Simulation summary

We ran GGA-PBEsol on S-MgCuAl2 and found that its volume is 16.2 A^3/atom. In experiments on MgCuAl2 (Cmcm), the volume is 16.55 Å³/atom (diffraction).
When NaMo2S4 in Pnnm is calculated with r²SCAN, the volume is 19.3 A^3/atom.
When thallium thorium tin telluride (Tl2ThSnTe4) in Imma, no. 74 is calculated with r2SCAN+rVV10, the volume is 35.6 A^3/atom.
We ran r²SCAN on strontium copper arsenide (SrCu2As2) in I4/mmm, no. 139 and found that its volume is 18.9 A^3/atom.